First-principles data

Compound, Space group, Case, measured, Method, Remark, Result
wolframite-type manganese molybdate, "P2/c, No. 13", "Ga_Mn, 1 in 4", -, DFT-PBE, not the ground state, net spin moment of the cell 14 μB; largest spin moment on one atom 4.079 μB
rock-salt GaN, Fm-3m, -, GaN (P63mc): volume = 11.52 Å³/atom (diffraction), DFT-PBE, -, volume 9.8 Å³ per atom